With DFT-PBEsol, we obtain for CaScIr5P2 (P4/mmm, #123) (wavelength: 450, thickness: 10) a chroma C* of 1, a share of sunlight that a flat surface absorbs of 44 %, a transmittance of daylight through a film 10 nm thick of 18 %, a width of the hyperbolic range of photon energy of 0.00 eV and a contrast of the reflectance between polarisations at 450 nm of 3 points.
Calculations on SrSnP (P4/nmm, #129) with DFT-PBEsol yield a resistivity at 300 K of a square wire 8 nm wide of 52.0 μΩ cm.
Calculations on TaV2Os (F-43m, #216) with anisotropic Eliashberg theory in PBEsol yield a superconducting temperature by anisotropic Eliashberg theory of 0.0 K.
Calculations on half-Heusler MgNiSb (F-43m) with DFT-r2SCAN yield a least plasma energy over polarisations of 5.88 eV, a share of sunlight that a flat surface absorbs of 45 %, a plasmonic quality −ε1/ε2 at 633 nm of 0.39, a reflectance at 633 nm of 43 %, a transmittance of daylight through a film 10 nm thick of 76 % and a contrast of the reflectance between polarisations at 633 nm of 0 points.
With DFT-r2SCAN, we obtain for Rb3LuGe3O9 (C2, #5) (remark: without LO-TO splitting) a highest zone-center phonon of 875 cm-1.
Calculations on CdSbO2Br (P21/m, #11) with r2SCAN+rVV10 yield a volume of 18.9 Å³/atom.
With optB86b-vdW, we obtain for Bi2ICl (Cm, #8) a density of 6.65 g/cm³ and an energy above competing phases of 40 meV/atom.
Calculations on Ba2SrF6 (Immm, #71) with DFT-HSE06 yield a computed band gap of 8.71 eV.
Calculations on BaPb2F6 (Immm) with DFT-HSE06 yield a magnetic moment of 0.00 μB/atom.
Measurements on Ba2CaWO6 (I4/m) find an optical gap of 3.6 eV (at room temperature, from the onset of optical absorption). With DFT-HSE06, we obtain for barium calcium tungstate (R-3, #148) a computed band gap of 4.36 eV.
Calculations on MgZrO3 (R-3) with DFT-r2SCAN yield a magnetic moment of 0.00 μB/atom.
With DFT-r2SCAN, we obtain for KCaBi (Pnma) a volume of 37.9 Å³/atom.
With DFT-r2SCAN, we obtain for LiPbBi2 (P4/mmm, #123) a formation energy of -0.13 eV/atom.
With anisotropic Eliashberg theory in PBEsol, we obtain for Li2Cu3Al (R-3m) a superconducting temperature by anisotropic Eliashberg theory of 0.0 K.
Calculations on K2TiS3 (C2/c) with r2SCAN+rVV10 yield a volume of 25.9 Å³/atom.
Calculations on LaAcI2 (P-3m1) with DFT-r2SCAN yield a volume of 35.7 Å³/atom.